Computed values

Within r²SCAN+D4, MgHg4STe4 (I-4m2) (+1.5% biaxial strain in the (001) plane) is found to have an average volume per atom of 33 Å³ per atom.

CaGaH5 (F-43m) was studied in PET-OMAD-S+D3(BJ) (machine-learned potential), where its lowest zone-center optical phonon frequency (negative if imaginary) equals -425.7 cm⁻¹.

Mg2CdHg2Te5 (R3m) was studied in r²SCAN, where its lowest zone-center optical phonon frequency (negative if imaginary) equals 17.65 cm⁻¹.

Within BEEF-vdW, RbLiZnF6 (P312) (-1.5% uniaxial strain along [0001]) (remark: doubtful: the average over energy may be far from the value at the Fermi level itself, and can even change the other way) is found to have a density of states N(E) averaged over approximately E$_F$ ± 0.2 eV of 1.740 states/eV per atom.

Within LDA, trigonal ZrSnS$_3$Te (P3m1) is found to have a formation enthalpy of -0.9 eV/atom.

cubic MgYAu$_2$ (Fm-3m) was studied in PET-OMAD-S (machine-learned potential) (remark: without LO-TO splitting), where its highest optical phonon frequency at Γ equals 216 cm⁻¹.

hexagonal NiCN$_2$ (P-6m2) was studied in PET-OMat-S (machine-learned potential), where its highest phonon frequency at q = 0 for the cell used in the calculation equals 2020 cm⁻¹.

AgMn2InTe4 (I-42m) (+1.5% biaxial strain in the (001) plane) was studied in HSE, where its calculated energy band gap equals 2.0 eV.

monoclinic CsTlLi$_2$Sn$_2$S$_4$ (Cm) was studied in HSE (remark: doubtful: it relaxed to a cell whose proportions differ from the given one's by over 8%), where its calculated energy band gap equals 2.0 eV.

tetragonal In$_3$Ga$_2$Al$_2$N$_7$ (I-4m2) was studied in PET-OMAD-S (machine-learned potential), where its formation enthalpy equals -0.6 eV/atom.

Within GGA-PBEsol, rhombohedral ZnTiF$_6$ (R-3) is found to have a formation enthalpy of -3.0 eV/atom.

Within PET-OMAD-S (machine-learned potential), monoclinic BaSrMo$_2$O$_8$ (Pm) (+1.6% biaxial strain in the (100) plane, other dimensions held) (remark: without LO-TO splitting) is found to have a highest optical phonon frequency at Γ of 895 cm⁻¹. Measurements on unstrained BaSrMo2O8 (alloy, I41/a) find a highest zone-centre phonon of 892 cm⁻¹ (FT-Raman).

tetragonal RbAuS$_2$ (P4/mbm) was studied in GGA-PBEsol, where its isotropically averaged refractive index n(λ → ∞) equals 2.510.

Within DD-PBE0, trigonal FrLi$_3$S$_2$ (P-3m1) (+2% biaxial strain in the (10-10) plane) is found to have a calculated energy band gap of 4.9 eV.

Sr2GaBiO6 (C2/m) (on the lattice of Sr2AuBiO6) was studied in r²SCAN, where its mean nearest-neighbour distance equals 2.075 Å and its average nearest-neighbor distance at the 4-coordinate Ga site equals 1.901 Å.

hexagonal CrSnO$_2$ (P6$_3$/mmc) was studied in HISS, where its density of states N(E) averaged over approximately E$_F$ ± 0.2 eV equals 0.079 states/eV per atom, its spin polarization P close to the Fermi level equals -0.87 % and its maximum site-projected spin moment equals 2.659 Bohr magnetons.

MgCoGe (P4/nmm) was studied in optPBE-vdW, where its calculated energy band gap equals 0.0 eV.

Within EAM (force field), cubic CoNi$_3$Al$_8$ (Pm-3m) is found to have an aggregate shear-wave velocity V$_S$ of 2.841 km s⁻¹ and a Debye characteristic temperature from elastic data of 386.6 K.

Hf2MnFeRu4 (I4/mmm) was studied in PET-OMat-S (machine-learned potential), where its lowest zone-center optical phonon frequency (negative if imaginary) equals 78.31 cm⁻¹.

tetragonal CuLa$_2$N$_2$ (I4/mmm) was studied in optB86b-vdW, where its average volume per atom equals 17 Å³ per atom.

Within HSEsol, hexagonal close-packed Ir is found to have a density of states N(E) averaged over approximately E$_F$ ± 0.2 eV of 0.917 states/eV per atom.

tetragonal Mg$_2$AuCu (P4/mmm) was studied in mBEEF, where its formation enthalpy equals -0.5 eV/atom.

Within GGA-PBEsol, tetragonal LaTi$_2$TaO$_8$ (I-4m2) (remark: doubtful) is found to have a directional harmonic mean hole mass ⟨1/m$_h$*⟩⁻¹ of 1.252 m₀.

Within HISS, WAl5 (R-3c) is found to have a calculated energy band gap of 0.0 eV.